Calculated properties

Calculations on monoclinic CdHfSi₂O₇ in C2 with MACE-MPA-0 (machine-learned potential) yield a Hill shear modulus of 55.55 GPa and a Young's modulus (Voigt–Reuss–Hill average) of 147.6 GPa.
With PET-MAD-S 1.6 (machine-learned potential), we obtain for Sn2NF4Cl in Pmmm a Hill shear modulus of 31.40 GPa and a Young's modulus (Voigt–Reuss–Hill average) of 83.02 GPa.
With MACE-MPA-0+D3(BJ) (machine-learned potential), we obtain for tetragonal Ba₂ZrSnO₆ in P4/mmm a Hill shear modulus of 85.73 GPa, a Young's modulus (Voigt–Reuss–Hill average) of 215.3 GPa, a C11 of 275.5 GPa, a C12 of 79.41 GPa, a C13 of 82.17 GPa and a C33 of 283.4 GPa.
With PET-MAD-S 1.6 (machine-learned potential), we obtain for trigonal Ta₄CN in P31m a Hill shear modulus of 128.0 GPa, a Young's modulus (Voigt–Reuss–Hill average) of 328.6 GPa, an energy per atom referenced to the P312 atomic arrangement of -5.577 meV atom⁻¹, a VRH Poisson's ratio of 0.284, a longitudinal sound velocity vl (polycrystalline) of 5.260 km s⁻¹ and an aggregate shear-wave velocity VS of 2.888 km s⁻¹.
Calculations on trigonal MnCd₄S₅ in P3m1 with SevenNet-l3i5 (machine-learned potential) yield a Hill shear modulus of 14.18 GPa, a Young's modulus (Voigt–Reuss–Hill average) of 39.17 GPa, a C11 of 74.03 GPa, a C12 of 48.10 GPa, a C13 of 41.04 GPa and a C33 of 86.47 GPa.
With PET-OMAD-S (machine-learned potential), we obtain for tetragonal Cd₂InVAs₄ in I-4 a Hill shear modulus of 12.93 GPa, a Young's modulus (Voigt–Reuss–Hill average) of 36.19 GPa, a C11 of 74.40 GPa, a C12 of 54.66 GPa, a C13 of 52.92 GPa and a C33 of 68.71 GPa.
Calculations on monoclinic ordered Ta₀.₅Nb₀.₅P in Pm with PET-OMAD-S (machine-learned potential) yield a Hill shear modulus of 54.58 GPa, a Young's modulus (Voigt–Reuss–Hill average) of 147.4 GPa, a VRH Poisson's ratio of 0.350, a longitudinal sound velocity vl (polycrystalline) of 5.451 km s⁻¹, an aggregate shear-wave velocity VS of 2.618 km s⁻¹ and a Debye temperature from elastic wave velocities of 337.5 K.
Calculations on zinc-blende CdSe in F-43m with GGA-PBEsol yield a Hill shear modulus of 15.36 GPa, a Young's modulus (Voigt–Reuss–Hill average) of 41.95 GPa, a C11 of 63.74 GPa, a C12 of 46.30 GPa and a C44 of 22.43 GPa. In experiments on CdSe (F-43m), the Young's modulus is 53 GPa (film, on GaSb (211)B substrate, nanoindentation). In experiments on CdSe (P63mc), the shear modulus is 15.3 GPa.
With PET-MAD-S 1.6 (machine-learned potential), we obtain for NaSbSeTe in R3m a Hill shear modulus of 17.19 GPa, a Young's modulus (Voigt–Reuss–Hill average) of 43.64 GPa, a C11 of 62.07 GPa, a C12 of 20.96 GPa, a C13 of 19.52 GPa and a C33 of 43.84 GPa.
With SevenNet-l3i5 (machine-learned potential), we obtain for HfNbO4 in P21/c a Hill shear modulus of 73.15 GPa, a Young's modulus (Voigt–Reuss–Hill average) of 197.2 GPa, a VRH Poisson's ratio of 0.348, a longitudinal sound velocity vl (polycrystalline) of 6.520 km s⁻¹, an aggregate shear-wave velocity VS of 3.146 km s⁻¹ and a Debye temperature from elastic wave velocities of 452.9 K.
Calculations on rhombohedral Y₂Sc₂AlN₅ in R3m with PET-OMAD-S (machine-learned potential) yield a Hill shear modulus of 123.7 GPa, a Young's modulus (Voigt–Reuss–Hill average) of 304.4 GPa, a C11 of 355.7 GPa, a C12 of 117.8 GPa, a C13 of 89.04 GPa and a C33 of 392.9 GPa.
Calculations on trigonal ordered Ga₀.₅Al₀.₅P in P3m1 with LDA yield a Hill shear modulus of 51.22 GPa, a Young's modulus (Voigt–Reuss–Hill average) of 129.0 GPa, a C11 of 164.5 GPa, a C12 of 58.35 GPa and a C13 of 41.37 GPa.
Calculations on tetragonal ordered Ba₀.₅Ca₀.₅SnO₃ in P4/mmm with rigid-ion Morse (force field) yield a Hill shear modulus of 89.58 GPa, a Young's modulus (Voigt–Reuss–Hill average) of 225.5 GPa, a C11 of 283.1 GPa, a C12 of 96.58 GPa, a C13 of 89.29 GPa and a C33 of 286.4 GPa.
Calculations on trigonal ordered In₀.₇₅Ga₀.₂₅Se in P3m1 with PET-OMat-S+D3(BJ) (machine-learned potential) yield a Hill shear modulus of 13.43 GPa, a Young's modulus (Voigt–Reuss–Hill average) of 34.71 GPa, a C11 of 65.87 GPa, a C12 of 22.99 GPa, a C13 of 12.08 GPa and a C33 of 37.60 GPa.
With SevenNet-0 (machine-learned potential), we obtain for rhombohedral IrNi₃ in R-3m a Hill shear modulus of 75.31 GPa, a Young's modulus (Voigt–Reuss–Hill average) of 205.1 GPa, a C11 of 391.3 GPa, a C12 of 211.7 GPa, a C13 of 147.3 GPa and a C33 of 432.6 GPa.
With PET-MAD-S 1.6 (machine-learned potential), we obtain for rhombohedral TlGa₃AlP₅ in R3m a Hill shear modulus of 41.91 GPa, a Young's modulus (Voigt–Reuss–Hill average) of 105.8 GPa, a C11 of 135.8 GPa, a C12 of 44.02 GPa, a C13 of 37.96 GPa and a C33 of 155.4 GPa.
With SevenNet-l3i5 (machine-learned potential), we obtain for orthorhombic ZrSiO₄ in Cmmm a Hill shear modulus of 120.2 GPa, a Young's modulus (Voigt–Reuss–Hill average) of 310.2 GPa, a VRH Poisson's ratio of 0.290, a longitudinal sound velocity vl (polycrystalline) of 9.246 km s⁻¹, an aggregate shear-wave velocity VS of 5.025 km s⁻¹ and a Debye temperature from elastic wave velocities of 758.4 K. Experimentally, ZrSiO4 (I41/amd) has a shear modulus of 109.3 GPa (single crystal, 295 K, Voigt-Reuss-Hill average of measured adiabatic elastic constants). Experimentally, ZrSiO4 (phase not stated) has a Young's modulus of 195 GPa (298 K). Experimentally, ZrSiO4 (zircon (metamict)) has a transverse speed of sound of 4.086 km/s (298 K, metamict, radiation-damaged; Hill average, ultrasonic pulse). Experimentally, ZrSiO4 (zircon, I41/amd) has a Poisson's ratio of 0.25 (298 K) and a Debye temperature of 725 K (from elastic constants set iii). Experimentally, ZrSiO4 (zircon, metamict) has a longitudinal speed of sound of 8.308 km/s (single crystal, 298 K, metamict (radiation-damaged), Hill average from single-crystal elastic constants, ultrasonic pulse).
Calculations on tetragonal YSc₂InN₄ in I-4m2 with PET-OMAD-S (machine-learned potential) yield a Hill shear modulus of 117.7 GPa, a Young's modulus (Voigt–Reuss–Hill average) of 289.9 GPa, a C11 of 325.7 GPa, a C12 of 100.7 GPa, a C13 of 109.2 GPa and a C33 of 330.2 GPa.
Calculations on cubic CoAl in Pm-3m (using the RuAl cell parameters) with MACE-MPA-0 (machine-learned potential) yield a Hill shear modulus of 64.39 GPa, a Young's modulus (Voigt–Reuss–Hill average) of 148.4 GPa, a C11 of 136.0 GPa, a C12 of 38.81 GPa, a C44 of 77.74 GPa and a VRH Poisson's ratio of 0.153. Experiment gives unstrained CoAl (B2, Pm-3m) a Young's modulus of 294 GPa.
With SevenNet-0 (machine-learned potential), we obtain for tetragonal Ba₂NbSnO₆ in P4/mmm a Hill shear modulus of 71.56 GPa, a Young's modulus (Voigt–Reuss–Hill average) of 178.1 GPa, a C11 of 223.4 GPa, a C12 of 57.26 GPa, a C13 of 64.24 GPa and a C33 of 228.6 GPa.
With SevenNet-0+D3(BJ) (machine-learned potential), we obtain for trigonal ordered InSe₀.₇₅S₀.₂₅ in P3m1 a Hill shear modulus of 12.30 GPa, a Young's modulus (Voigt–Reuss–Hill average) of 32.96 GPa, a C11 of 66.03 GPa, a C12 of 32.53 GPa, a C13 of 16.05 GPa and a C33 of 53.44 GPa.
With PET-MAD-S 1.6 (machine-learned potential), we obtain for In2AuSb3 in P-3m1 a Hill shear modulus of 8.84 GPa, a Young's modulus (Voigt–Reuss–Hill average) of 24.95 GPa, a C11 of 60.61 GPa, a C12 of 46.44 GPa, a C13 of 37.46 GPa and a C33 of 61.04 GPa.
With PET-OMat-S (machine-learned potential), we obtain for tetragonal W₂MnFe in P4/mmm a Hill shear modulus of 56.50 GPa, a Young's modulus (Voigt–Reuss–Hill average) of 156.8 GPa, a C11 of 274.1 GPa, a C12 of 203.1 GPa, a C13 of 222.9 GPa and a C33 of 253.8 GPa.
Calculations on tetragonal ordered K₀.₆Na₀.₄Br in I4/mmm with PET-MAD-S 1.6 (machine-learned potential) yield a Hill shear modulus of 10.52 GPa, a Young's modulus (Voigt–Reuss–Hill average) of 26.24 GPa, a C11 of 30.56 GPa, a C12 of 15.80 GPa, a C13 of 5.46 GPa and a C33 of 41.46 GPa.
Calculations on tetragonal Cu₂PtNiAl₄ in P4/mmm with MACE-MPA-0 (machine-learned potential) yield a Hill shear modulus of 32.73 GPa, a Young's modulus (Voigt–Reuss–Hill average) of 91.61 GPa, a C11 of 160.7 GPa, a C12 of 146.3 GPa, a C13 of 148.5 GPa and a C33 of 161.5 GPa.
With Tersoff (force field), we obtain for 2H-Ge (starting from the lonsdaleite prototype) a Hill shear modulus of 58.08 GPa, a Young's modulus (Voigt–Reuss–Hill average) of 138.8 GPa, a C11 of 156.7 GPa, a C12 of 39.42 GPa, a C13 of 31.26 GPa and a C33 of 164.9 GPa. Experiment gives Ge (Fd-3m) a shear modulus of 54.5 GPa (isotropic aggregate from single-crystal data) and a Young's modulus of 131.6 GPa (isotropic aggregate from single-crystal data).
Calculations on 6H-ZnS with Stillinger-Weber (force field) yield a Hill shear modulus of 22.19 GPa, a Young's modulus (Voigt–Reuss–Hill average) of 60.91 GPa, a C11 of 110.8 GPa, a C12 of 65.06 GPa, a C13 of 63.16 GPa and a C33 of 111.5 GPa. Experimentally, ZnS (F-43m) has a shear modulus of 31.5 GPa (295 K, Voigt-Reuss-Hill average of measured elastic constants) and a Young's modulus of 74 GPa (polycrystal, CVD, treated at high temperature and pressure).
With MACE-MPA-0 (machine-learned potential), we obtain for tetragonal Ba₄PbSn₅O₁₅ in P4/mmm a Hill shear modulus of 81.76 GPa, a Young's modulus (Voigt–Reuss–Hill average) of 204.0 GPa, a C11 of 245.0 GPa, a C12 of 79.73 GPa, a C13 of 78.69 GPa and a C33 of 248.2 GPa.
With PET-OMat-S (machine-learned potential), we obtain for trigonal ZrMoN₂ in P-3m1 a Hill shear modulus of 147.2 GPa, a Young's modulus (Voigt–Reuss–Hill average) of 371.3 GPa, a C11 of 393.3 GPa, a C12 of 121.0 GPa, a C13 of 213.0 GPa and a C33 of 514.2 GPa.
Calculations on orthorhombic Al₆PAs₃Sb₂ in Pmm2 with LDA yield a Hill shear modulus of 36.70 GPa, a Young's modulus (Voigt–Reuss–Hill average) of 93.70 GPa, a VRH Poisson's ratio of 0.277, a HV (empirical estimate) of 5.542 GPa and a longitudinal sound velocity vl (polycrystalline) of 5.586 km s⁻¹.
Calculations on rhombohedral Al₄Ga₃P₅As₂ in R3m with PET-OMAD-S (machine-learned potential) yield a Hill shear modulus of 41.90 GPa, a Young's modulus (Voigt–Reuss–Hill average) of 106.4 GPa, a C11 of 141.5 GPa, a C12 of 49.72 GPa, a C13 of 39.88 GPa and a C33 of 150.6 GPa.
Calculations on ZnIn2Se4 in Ama2 with SevenNet-0+D3(BJ) (machine-learned potential) yield a Hill shear modulus of 14.55 GPa, a Young's modulus (Voigt–Reuss–Hill average) of 38.40 GPa, a highest phonon frequency at q = 0 for the cell used in the calculation of 208.1 1/cm, an energy per atom referenced to the I-4 atomic arrangement of 11.53 meV atom⁻¹, a VRH Poisson's ratio of 0.320 and a longitudinal sound velocity vl (polycrystalline) of 3.186 km s⁻¹.